First-principles data

Q: What does r2SCAN with spin–orbit coupling give for positive charge carriers (holes) in tetragonal HfSiTe [P4/nmm] (remark: The undoped crystal's own electrons and holes change the coefficient by 10 μV/K or more up to 10²¹ per cm³ at 300 K, up to 10²¹ at 600 K and up to 10²¹ at 900 K, and the second set's often at heavier doping and lower temperature too. Those values, of which some even have their sign reversed, hang on the overlap, and on giving electrons and holes the same relaxation time. r2SCAN can close a real gap. HSE06 gives these bands no gap)?
A: The 900 K Seebeck coefficient when doped to 1e+21 carriers per cubic centimeter is -1 μV K⁻¹.

Task: estimate the r2SCAN with spin–orbit coupling result for orthorhombic VCo6Al5 [Cmmm].
Answer: anisotropy constant K 0.057 MJ/m³ and anisotropy energy E_ani 0.0082 meV per magnetic atom

Task: estimate the r2SCAN result for the 193Ir Mössbauer spectrum of tetragonal Zr2IrAu [P4/mmm].
Answer: Ir quadrupole splitting -0.64 mm/s, principal EFG component Vzz at the Ir site -4.16 ×10²¹ V/m² and ηQ(Ir) 0.00

Task: estimate the r2SCAN result for tetragonal Ba2NiO4 [I4/mmm].
Answer: mean spins by Hirshfeld partitioning (Ni) 0.70 μB

Q: What does r2SCAN with spin–orbit coupling give for tetragonal Fe2Co5Ir [I4/mmm]?
A: The anisotropy constant K is 3.31 MJ/m³, the anisotropy energy E_ani is 0.28 meV per magnetic atom, the anisotropy field is 4.1 T, the κ (magnetic hardness) is 1.00 and the BH_max limit is 818 kJ/m³.

Task: estimate the r2SCAN result for orthorhombic Sc6SbTe2 [Pnma].
Answer: average QTAIM charge of Sc 0.94 e

Q: What does r2SCAN give for monoclinic KAu(IO3)4 [C2]?
A: The root-mean-square displacement of K along one axis at 0 K is 0.069 Å, the root-mean-square displacement of Au along one axis at 0 K is 0.033 Å, the root-mean-square displacement of I along one axis at 0 K is 0.038 Å and the root-mean-square displacement of O along one axis at 0 K is 0.068 Å.

Q: What does r2SCAN with spin–orbit coupling give for orthorhombic Ti6CrFe5 [Immm]?
A: The anisotropy constant K is 0.038 MJ/m³, the anisotropy energy E_ani is 0.0064 meV per magnetic atom and the anisotropy field is 0.32 T.

Q: What does r2SCAN give for orthorhombic Ba2PdAuIn4 [Amm2]?
A: The principal EFG component Vzz at the Au site is 14.6 ×10²¹ V/m² and the ηQ(Au) is 0.43.

Task: estimate the r2SCAN result for Rb2TlIrO4 [I-4m2].
Answer: calculated Eg (with SOC) 0.19 eV

Task: estimate the r2SCAN with HSE06 band edges result for calcium on the zirconium site in monoclinic CaZrSi2O7 [C2] (in the growth that favours it most).
Answer: midgap formation energy 0.86 eV

Task: estimate the r2SCAN result for the 197Au Mössbauer spectrum of tetragonal Pd2AuIn2 [P4/mbm].
Answer: Au quadrupole splitting 1.80 mm/s, principal EFG component Vzz at the Au site 16.9 ×10²¹ V/m² and ηQ(Au) 0.00

Task: estimate the r2SCAN with spin–orbit coupling result for orthorhombic Mg6MnPt5 [Immm].
Answer: anisotropy constant K 0.40 MJ/m³, anisotropy energy E_ani 0.48 meV per magnetic atom and anisotropy field 4.3 T

Q: What does r2SCAN with HSE06 band edges give for silicon substituting for oxygen in monoclinic ZrO2 [P21/c] (site 4e at 0.43 0.17 0.66, in the growth that favours it most) (remark: further charges may be stable)?
A: The formation energy (charge +1, Fermi level at VBM) is 1.14 eV.

Task: estimate the HSE06 with spin–orbit coupling result for positive charge carriers (holes) in monoclinic Y2Te4O11 [C2/c].
Answer: peak thermoelectric power factor per relaxation time at 600 K 12 ×10¹⁰ W/(m K² s)

Q: What does HSE06 give for fluorine substituting for sulfur in monoclinic K3VO3S [P21/m]?
A: The charge-state transition level (0/−) under the CBM is 0.43 eV.

Task: estimate the HSE06 result for rhombohedral Rb3Ce3MgSe8 [R-3m].
Answer: calculated bandgap energy 1.43 eV

Task: estimate the r2SCAN result for trigonal Sc8Au2C3N3 [P-3m1].
Answer: principal EFG component Vzz at the Au site 17.0 ×10²¹ V/m², ηQ(Au) 0.00, size of the Au NMR quadrupolar coupling CQ 225 MHz and maximum gold nuclear quadrupole resonance (NQR) frequency 113 MHz

Task: estimate the r2SCAN with HSE06 band edges result for oxygen substituting for nitrogen in monoclinic In3AlN4 [Cm] (site 2a at 0.43 0 0.1, in equilibrium with the phases into which the crystal would decompose) (remark: further charges may be stable).
Answer: midgap formation energy -0.48 eV

Task: estimate the r2SCAN result for alpha-LiSiON.
Answer: hole-polaron mass m_pol 7.6 m_0

Q: What does r2SCAN with spin–orbit coupling give for monoclinic VSbSe4 [C2/m]?
A: The μ_orb of V (spins ∥ [1 −0.38 −0.86]) is -0.030 μB and the μ_orb of V (spins ∥ [0.03 1 −0.01]) is -0.032 μB.

Task: estimate the r2SCAN with spin–orbit coupling result for CaLa12Co6 [Im-3].
Answer: Ca orbital moment for magnetization along the b axis 0.002 μB and μ_orb of Ca (spins ∥ a) 0.002 μB

Task: estimate the HSE06 with spin–orbit coupling result for Sb4Se3 [R-3m].
Answer: intrinsic Saa(900 K) 19 μV K⁻¹, intrinsic c-axis thermopower at room temperature 36 μV K⁻¹, intrinsic c-axis thermopower at 600 K 2 μV K⁻¹ and intrinsic c-axis thermopower at 900 K -75 μV K⁻¹

Task: estimate the r2SCAN result for the 193Ir Mössbauer spectrum of tetragonal RuIrZn [I4mm].
Answer: Ir quadrupole splitting 0.13 mm/s, principal EFG component Vzz at the Ir site 0.84 ×10²¹ V/m² and ηQ(Ir) 0.00

Task: estimate the GW (G0W0@r2SCAN) result for triclinic Ag3Cu3P2S8 [P1].
Answer: calculated bandgap energy 2.35 eV
Experiment gives Ag1.5Cu1.5PS4 (alloy, Pmn21) a band gap of 2.37 eV (diffuse reflectance).

Q: What does r2SCAN+rVV10 give for NbP(001) grown on Pt2Si(101) (remark: the work of separation and contact potential missed their lab checks)?
A: The W_sep is 2.39 J m-2 and the V_CPD is -0.40 eV.

Q: What does r2SCAN give for TiTa2O6 [P-1]?
A: The average volume per atom is 11.4 Å3/atom.

Q: What does HSE06 give for Ni on Cd's site in CdO [Fm-3m] (remark: further charges may be stable)?
A: The zero-phonon line for electron capture in charge state +2 is 0.49 eV, the E_rel (e⁻ capture at q = +2) is 1.22 eV, the mean phonon energy ħω for electron capture at q = +2 is 48 meV, the lower bound on the Huang–Rhys factor S for electron capture in charge state +2 is 25.2 and the configuration-coordinate crossing-point barrier for electron capture by the +2 charge state is 0.11 eV.

Q: What does r2SCAN give for tetragonal RuPt6Zn [P4/mmm]?
A: The magnetic Curie temperature is 311 K, the mean-field transition temperature TMF is 607 K and the paramagnetic Curie temperature θp is 147 K.

Q: What does r2SCAN+rVV10 give for tetragonal Ca5BiP2 [I4/mcm]?
A: The magnetic moment per atom is 0.00 μB per atom.

Task: estimate the r2SCAN with spin–orbit coupling result for monoclinic Ag2ZnMnO4 [P2/m].
Answer: Mn orbital moment for magnetization along the b axis -0.013 μB and μ_orb of Mn (spins ∥ [1 0 0.34]) -0.015 μB

Task: estimate the r2SCAN result for monoclinic Li3AgHg [C2/c].
Answer: principal EFG component Vzz at the Hg site 6.89 ×10²¹ V/m², ηQ(Hg) 0.14, size of the Hg NMR quadrupolar coupling CQ 64.4 MHz and maximum mercury nuclear quadrupole resonance (NQR) frequency 32.3 MHz